With PET-OMat-S (machine-learned potential), we obtain for Co2PtPd in Cmmm a volume of 13 Å³ per atom. With r²SCAN, we obtain for hexagonal ordered In0.5Al0.5N in P-6m2, hexagonal (P = 8 GPa) a volume of 12 Å³ per atom. With MACE-MPA-0 (machine-learned potential), we obtain for cubic Rb4S4V in P-43m, cubic a volume of 33 Å³ per atom. With PBE+D3, we obtain for monoclinic C5GePb5Sn in Cm, monoclinic (biaxial ε_∥ = +2%, (001) plane) a volume of 21 Å³ per atom. Calculations on GeSi7 in P-4m2 (-2% biaxial strain in the (001) plane) with Tersoff (force field) yield a volume of 20 Å³ per atom. Calculations on tetragonal Fe2MnNi8Pt in P4mm, tetragonal with PBE yield a volume of 12 Å³ per atom. With AM05, we obtain for NaI in Fm-3m a volume of 34 Å³ per atom. Experimentally, it has a volume of 33.90 Å³/atom (diffraction). Calculations on cubic Fe7Ni in Im-3m, cubic (uniaxial strain ∥ [110]: +1.5%) with EAM (force field) yield a volume of 12 Å³ per atom.